Computed values

Within PBE, Li4Au3Cu3Ge2 in Cm (+3.6% biaxial strain in the (010) plane) is found to have a unit-cell edge length a of 8.936 Å, a lattice parameter b of 5.319 Å, a lattice parameter c of 9.480 Å, a ρ_calc of 7.520 g/cm3, a mean nearest-neighbor separation of 2.691 Å and a smallest first-neighbour distance of germanium of 2.529 Å.
ScInN2 in P4/mmm (-1.5% uniaxial strain along [001]) was studied in PBEsol, where its unit-cell edge length a equals 3.228 Å, its lattice parameter c equals 4.531 Å, its ρ_calc equals 6.606 g/cm3, its mean nearest-neighbor separation equals 2.266 Å, its smallest first-neighbour distance of indium equals 2.266 Å and its largest In–ligand distance in the first coordination shell equals 2.282 Å.
Within PBE+U, Rb2NaGdCl6 in Fm-3m is found to have a unit-cell edge length a of 10.85 Å.
Within r²SCAN, MgGeO3 in Cm (+0.5% uniaxial strain along [100]) is found to have a unit-cell edge length a of 12.47 Å, a lattice parameter b of 2.967 Å, a lattice parameter c of 5.994 Å, a ρ_calc of 4.476 g/cm3, a mean nearest-neighbor separation of 1.826 Å and a smallest first-neighbour distance of oxygen of 1.718 Å. As measured, unstrained MgGeO3 (ilmenite, R-3) has a density of 4.97 g/cm³.
GeSi5N8 in Pm (-1.6% uniaxial strain along [100]) was studied in PBE, where its unit-cell edge length a equals 7.594 Å, its lattice parameter b equals 2.960 Å, its lattice parameter c equals 7.751 Å, its ρ_calc equals 3.550 g/cm3, its mean nearest-neighbor separation equals 1.746 Å and its smallest first-neighbour distance of silicon equals 1.725 Å.
NaLiMn2O3 in P2_12_12_1 was studied in PBE+U, where its unit-cell edge length a equals 6.325 Å, its lattice parameter b equals 6.372 Å and its lattice parameter c equals 8.852 Å.
Within PBE, PtNi3GeSi3 in Pm (+2% biaxial strain in the (010) plane) is found to have a unit-cell edge length a of 5.449 Å, a lattice parameter b of 3.356 Å, a lattice parameter c of 5.954 Å, a ρ_calc of 8.054 g/cm3, a mean nearest-neighbor separation of 2.356 Å and a smallest first-neighbour distance of platinum of 2.398 Å.
Within PBE, In2AlP3 in P3m1 (-1.6% uniaxial strain along [0001]) is found to have a unit-cell edge length a of 4.114 Å, a lattice parameter c of 9.896 Å, a ρ_calc of 4.001 g/cm3, a mean nearest-neighbor separation of 2.464 Å, a smallest first-neighbour distance of indium of 2.534 Å and a largest In–ligand distance in the first coordination shell of 2.563 Å.
Within PBE, Al4C2Ge in R3m (at 3 GPa) is found to have a unit-cell edge length a of 3.203 Å, a lattice parameter c of 33.53 Å, a ρ_calc of 3.422 g/cm3 and a mean nearest-neighbor separation of 2.119 Å.
TiWO5 in Pmn2_1 (+1% biaxial strain in the (001) plane) was studied in PBE, where its unit-cell edge length a equals 3.840 Å, its lattice parameter b equals 3.979 Å, its lattice parameter c equals 12.55 Å, its ρ_calc equals 5.397 g/cm3, its mean nearest-neighbor separation equals 1.804 Å and its smallest first-neighbour distance of tungsten equals 1.753 Å.
RuIn3 in P4_2/mnm was studied in r²SCAN, where its unit-cell edge length a equals 7.030 Å, its lattice parameter c equals 7.307 Å, its ρ_calc equals 8.195 g/cm3, its mean nearest-neighbor separation equals 2.672 Å, its smallest first-neighbour distance of indium equals 2.655 Å and its largest In–ligand distance in the first coordination shell equals 2.787 Å. Measurements on it find a = 6.995, c = 7.236 Å (powder X-ray diffraction).
IrPdNi2Si4 in Pm (+1% biaxial strain in the (010) plane) was studied in PBEsol, where its unit-cell edge length a equals 5.310 Å, its lattice parameter b equals 3.349 Å, its lattice parameter c equals 5.956 Å, its ρ_calc equals 8.283 g/cm3, its mean nearest-neighbor separation equals 2.334 Å and its smallest first-neighbour distance of nickel equals 2.274 Å.